Simulation summary

Sc2InTe in R3m | DFT (PBEsol) | volume: 25 Å³ per atom
La3YBiSb3 in Amm2 | r2SCAN meta-GGA | volume: 34 Å³ per atom
Mg4Zn4S7Se in P3m1 | DFT (PBEsol) | volume: 21 Å³ per atom
Ti2IrGe2 in P4/mbm | DFT (PBEsol) | volume: 15 Å³ per atom
In3Y4BN8 in P3m1 | r2SCAN meta-GGA | volume: 16 Å³ per atom
ordered ZrTe0.5Se0.5 in P21/m | r2SCAN meta-GGA | volume: 22 Å³ per atom
GaSCl in Amm2, -0.75% (001) biaxial strain | SCAN+rVV10 | volume: 25 Å³ per atom
Zr6Co4AgAu in I4/mmm, [001] axis strained uniaxially by +0.5% | HSE06 hybrid DFT | volume: 17 Å³ per atom
MgNi2O3 in Immm | r2SCAN meta-GGA (remark: not the ground state) | volume: 9 Å³ per atom
SnGeSeTe in R3m, +2% (10-10) biaxial strain | DFT (PBEsol) | volume: 27 Å³ per atom
SrSnO3 in Imma | MACE-MPA-0 (machine-learned potential) | volume: 14 Å³ per atom [experiment: SrSnO3 (Pnma): volume = 13.13 Å³/atom (diffraction)]
La2Pt in Pnma | r2SCAN meta-GGA | volume: 29 Å³ per atom
CaLaFe4Ge4 in P4/mmm | SevenNet-0 (machine-learned potential) | volume: 18 Å³ per atom
IrCu2Al4 in Cmmm | HSEsol | volume: 14 Å³ per atom
Nb2Co3Mo in R-3m | DFT (PBEsol) | volume: 13 Å³ per atom
TiSn2NbSe8 in P3m1 | r²SCAN+rVV10 | volume: 24 Å³ per atom
ZnTlGaSe2Te2 in C2 | r2SCAN meta-GGA | volume: 30 Å³ per atom
Hf3Ta4TiSi4 in Amm2, -2% biaxial strain in the (001) plane | MACE-MPA-0 (machine-learned potential) | volume: 17 Å³ per atom
HfAlNbN3 in P-3m1, 33% unlike-species pairs, P-3m1 ordering | DFT (PBEsol) | volume: 10 Å³ per atom
V2OF5 in C2, -3.6% (001) biaxial strain | DFT (PBEsol) | volume: 12 Å³ per atom
MnCo in Pnma | PET-OMat-S (machine-learned potential) | volume: 10 Å³ per atom
Sr2PdGa3 in Fmmm | r2SCAN meta-GGA | volume: 25 Å³ per atom
NiAgSn2 in P21/m | DFT (PBEsol) | volume: 19 Å³ per atom
ordered PuAs0.75P0.25 in Pm-3m | PET-OMat-S (machine-learned potential) | volume: 24 Å³ per atom